Sr2CaSSe2 (C2/c) was studied in GGA-PBEsol, where its static permittivity equals 12. Within GGA-PBEsol, Cs2BaCd2Se4 (C2/m) (uniaxial strain ε = +2.4% along [100]) is found to have a static permittivity of 11. Within GGA-PBEsol, SrNiTeO6 (P312) (remark: doubtful) is found to have a static permittivity of 11. Zr2Ta5NbO12 (P1) was studied in GGA-PBEsol (remark: doubtful), where its static permittivity equals 15. LaCO3F (P-62m) was studied in GGA-PBEsol, where its static permittivity equals 14. Within r²SCAN+D4, Li2CdCl2Br2 (Cmmm) is found to have a static permittivity of 20. Within GGA-PBEsol, FrRbK2OCl2 (I4mm) (remark: doubtful) is found to have a static permittivity of 12. Within r²SCAN, CsClF6 (R-3m) (uniaxial strain ε = +1% along [11-20]) is found to have a static permittivity of 8. Within r²SCAN, Cs2GeCl5I (I4mm) ((110) in-plane biaxial strain of -0.75%) is found to have a static permittivity of 6. Within r²SCAN, AlInWO6 (P312) (+2% (10-10) biaxial strain, out-of-plane dimension fixed) is found to have a static permittivity of 42. Within GGA-PBEsol, KMgAsCl6 (P312) is found to have a static permittivity of 10. BaSr3Sn2Te6 (Cm) was studied in GGA-PBEsol (remark: doubtful), where its static permittivity equals 25. Experimentally, unstrained ZnS (F-43m) has a static permittivity of 8.32 (experimental value quoted from earlier work). ZnS (P3m1) ((11-20) in-plane biaxial strain of +1%) was studied in r²SCAN, where its static permittivity equals 9. Experimentally, unstrained CaMoO4 (scheelite, tetragonal, I41/a) has a static permittivity of 10.79 (ceramic, microwave dielectric measurement). Within r²SCAN, scheelite-type CaMoO4 ((110) in-plane biaxial strain of +3%) is found to have a static permittivity of 12. Within GGA-PBEsol, α-Ga4GeO8 is found to have a static permittivity of 11. Within r²SCAN+D4, LiHSe (Ama2) is found to have a static permittivity of 5. BeCdSe2 (Cm) (-2.25% biaxial strain in the (010) plane, other dimensions held) was studied in r²SCAN, where its static permittivity equals 9. Mg3CdTe4 (P-43m) was studied in LDA, where its static permittivity equals 9. Ag4Zn2Si2Se3S5 (P1) (uniaxial strain ε = +1.5% along [100]) was studied in r²SCAN, where its static permittivity equals 9. CsRbBr2F2 (I4mm) (at 4 GPa) was studied in r²SCAN+D3(BJ), where its static permittivity equals 7. Within GGA-PBEsol, PbMg4SeTe4 (I4/mmm) (at 2 GPa) (remark: doubtful) is found to have a static permittivity of 29. Experiment gives TiO2 (phase not stated) a static permittivity of 96 (polycrystal, 298 K, at 1 MHz). TiO2-II (Pbcn) was studied in GGA-PBEsol, where its static permittivity equals 68. Within r²SCAN, BeMgCd2Te4 (P-42m) (+1.6% (001) biaxial strain, out-of-plane dimension fixed) is found to have a static permittivity of 10. Within GGA-PBEsol, Na2SiSO6 (R3) is found to have a static permittivity of 8.